AgAuInAlS2Se2 (No. 5); DFT (r2SCAN); electron effective mass 0.22 m_e
Li9NS3 (No. 221); hybrid DFT (HSE06); calculated band gap 3.5 eV
TiMoTe4 (No. 59), using the ZrMoTe4 cell parameters; r²SCAN+rVV10; calculated band gap 0.0 eV
Mg4SnSe2Te3 (No. 160); hybrid DFT (HSE06); calculated band gap 0.4 eV
SiO2 (No. 122); hybrid DFT (HSE06); calculated smallest direct gap 7.720 eV [measured: SiO2 (P42/mnm): optical gap 8.75 eV (single crystal, 290 K, optical absorption threshold)]
In3Al2P2As3 (R3m), +1% biaxial strain in the (0001) plane; B3LYP; volume 26 Å³/atom
La2Au (No. 166); DFT (LDA); density of states within about 0.2 eV of the Fermi level 1.586 states/eV per atom; mean Fermi velocity 2.507 10⁵ m/s
CsKRb2Li4Te4 (I4mm); DFT-PBEsol (remark: without LO-TO splitting); highest zone-center phonon 320 cm-1
CrB-type ScSi; PET-OMat-S (machine-learned potential); volume 18 Å³/atom
Hg2GePbBi4 (No. 82); DFT-PBEsol; volume 37 Å³/atom
In3GaTeSeS2 (Pm); DFT (LDA) (remark: doubtful: it relaxed to a cell whose proportions differ from the given one's by over 8%); formation energy -0.5 eV/atom
KAg3ZrSe4 (P-43m); DFT (r2SCAN); formation energy -0.9 eV/atom
MgY2Ag (No. 123); DFT (r2SCAN); lowest optical phonon at the zone centre (negative if imaginary) 89.38 cm⁻¹
InSn7 (No. 121); hybrid DFT (HSE06); formation energy 0.1 eV/atom
Ba2IrH5 (No. 107); DFT (r2SCAN); calculated band gap 0.5 eV
Cu2CdHfSe2Te2 (No. 42), biaxial ε_∥ = -0.5%, (001) plane; HISS; calculated band gap 1.9 eV
NaLi5Br2I4 (Cmmm); DFT-PBEsol; volume 25 Å³/atom
Ga2Al4N5P (No. 156); r²SCAN+rVV10; formation energy -1.0 eV/atom
HfTaNi4Si4 (Cmmm), at 20 GPa; hybrid DFT (HSE06); density of states within about 0.2 eV of the Fermi level 0.323 states/eV per atom
MgBe2ZnS4 (No. 111), biaxial ε_∥ = +1%, (001) plane; DFT (r2SCAN) (remark: without LO-TO splitting); highest zone-center phonon 548 cm-1
AgCu2I4 (P-42m); hybrid DFT (HSE06) (remark: doubtful: the k-mesh, or the interpolation on it, may be too coarse); density of states within about 0.2 eV of the Fermi level 0.746 states/eV per atom
V7Ir (No. 139); DFT (LDA) (remark: doubtful: it includes the strain energy of another functional's geometry); formation energy -0.3 eV/atom
Rb2CsKAg4S4 (No. 12), biaxial ε_∥ = +1%, (100) plane; CHGNet 0.3.0 (machine-learned potential); energy relative to the unstrained cell 1.103 meV/atom; mean in-plane stress, positive in tension 0.604 GPa
AgIn2Sn (No. 99); DFT (LDA) (remark: doubtful); mean Fermi velocity 8.324 10⁵ m/s